First-principles data

Within r2SCAN+rVV10, GaTeBr [Pnnm] is found to have a ΔEf of -0.7 eV per atom.

CdCl2-type nickel iodide (start: HSE06) was studied in spin-polarised G₀W₀@HSE06 (with PBE+U's spin-orbit coupling added), where its HSE06+G0W0 band gap with spin-orbit coupling equals 2.82 eV, its splitting between majority- and minority-spin CBMs (HSE06-based G0W0, SOC included) equals 0.00 eV and its separation between the CBM and the lowest empty d state in spin-orbit-corrected one-shot GW starting from HSE06 equals 0.00 eV.

K3Bi2(PO4)3 [P63/m] was studied in r²SCAN, where its ΔEf equals -2.2 eV per atom.

CrAsO4 [I41md] was studied in PBE0, where its electronic band gap at the PBE0 level equals 2.84 eV.

double perovskite Ba2YbTaO6 was studied in r²SCAN, where its calculated direct band gap equals 1.05 eV.

CrFe2As [Cmcm] (double counting: fixed, kelvin: 600) was studied in PBEsol+DMFT at 600 K with a fixed double counting, paramagnetic, where its gap in the paramagnetic DMFT spectral function equals 0.0 eV, its largest PM-state long-lived site magnetic moment along one axis calculated with DMFT equals 3.2 μ_B and its largest single-axis instantaneous local moment from dynamical mean-field theory equals 3.49 μ_B.

Within r2SCAN+rVV10, Hf5Sn2S12 [C2/m] is found to have an interchain Eb of 444 meV/Å.

Li4NCl [R-3m] was studied in DD-r2SCANH, where its Eg^dir − Eg (DD-r2SCANH) equals 0.23 eV.

Within G₀W₀@r2SCAN, MgIn2Se4 [Fd-3m] (gap: G0W0, wavelength: 589, thickness: 500) is found to have a calculated G0W0 band gap to which the spectrum is shifted of 2.08 eV.

Experiment gives CaFeO3 (Pnma) an ordered moment of 3.5 μB (for Fe, the larger of two Fe moments, in a spiral model, at 15 K, by neutron diffraction, on a powder). Within r2SCAN+U, orthorhombic calcium ferrate(IV) is found to have a largest atomic magnetic moment of 3.65 μ_B and a magnetic energy difference ΔE = E_other − EFM (lowest-energy other order) of 14.6 meV per magnetic atom.

Ni7O8 [P21/m] (pH: 13) was studied in a Pourbaix diagram (r2SCAN+U, with tabulated energies of ions and oxides), where its aqueous decomposition free energy ΔG_pbx at 1.6 V and pH 13 equals 0.26 eV per atom, its proportion of atoms other than O and H forming aqueous or gaseous species at 1.6 V and pH 13 equals 0.0 % and its volume of O-bearing solid corrosion products normalized to the volume of material consumed (pH 13, 1.6 V) equals 1.5.

KLa2FeO4 [P-6m2] was studied in r2SCAN+U, where its largest atomic magnetic moment equals 2.73 μ_B, its saturation magnetic polarisation Js equals 0.00 T and its magnetic energy difference ΔE = E_other − EFM (lowest-energy other order) equals -12 meV per magnetic atom.

Within r2SCAN+rVV10, GaIr3Se5 [Pmn21] is found to have a bulk modulus K of 144 GPa.

Si(OH)4 [I41/a] was studied in r2SCAN+rVV10, where its mean atomic volume equals 10 A^3/atom.

Experimentally, BaZn2P2 (I4/mmm) has a volume of 21.37 Å³/atom (diffraction). ThCr2Si2-type BaZn2P2 was studied in r2SCAN+rVV10, where its mean atomic volume equals 21 A^3/atom.

As measured, Sb2Te2Se (R-3m) has a volume of 30.32 Å³/atom (302 K, diffraction). Sb2Te2Se [R3m] was studied in r2SCAN+D4, where its mean atomic volume equals 31 A^3/atom.

BaPtF4 [I4/mcm] was studied in HSE06, where its calculated E_gap equals 4.2 eV.

YOs3B2 [P6/mmm] was studied in r²SCAN, where its volumetric mass density equals 14.16 g cm⁻³, its formation energy with respect to competing phases equals 81 meV atom⁻¹, its energy of cohesion equals 7.18 eV per atom and its electronic DOS g(EF) equals 0.47 per eV per atom.

In the lab, TiN (Fm-3m) shows a volume of 9.49 Å³/atom (diffraction) and a formation enthalpy of -337.86 kJ/mol (298 K). Within LDA, rock-salt TiN [Fm-3m] (compare: elements) is found to have a volume in the local-density approximation of 9.07 A^3/atom and an E_form calculated within the LDA of -2.147 eV per atom.

Ca2YTaO6 [R3] was studied in r²SCAN, where its shear modulus G equals 62 GPa and its elastic modulus equals 160 GPa.

cobalt oxyhydroxide [Pmn21] was studied in r2SCAN, of the electrons alone, where its refractive index (RI) equals 2.942 and its linear birefringence equals 0.190.

Within r²SCAN, Li2CoBe2 [I4/mmm] is found to have a volumetric mass density of 2.65 g cm⁻³, a formation energy with respect to competing phases of 98 meV atom⁻¹, an energy of cohesion of 3.13 eV per atom and an electronic DOS g(EF) of 0.24 per eV per atom.

CsTlCd2Br6 [P1] (NSP calculation) was studied in r²SCAN, where its ΔEf equals -1.3 eV per atom.

scacchite (manganese(II) chloride) (gap: HSE06, wavelength: 589, thickness: 500) was studied in r2SCAN+U+rVV10 with independent particles and HSE06's gap, where its independent-particle electronic dielectric constant equals 3.30.